{"formula": "monoclinic bismuth dioxide (BiO2)", "sg": "C2/c", "xc": "TM", "cell volume per atom [Å^3/atom]": 14, "experiment": "volume = 13.98 Å³/atom (diffraction)"}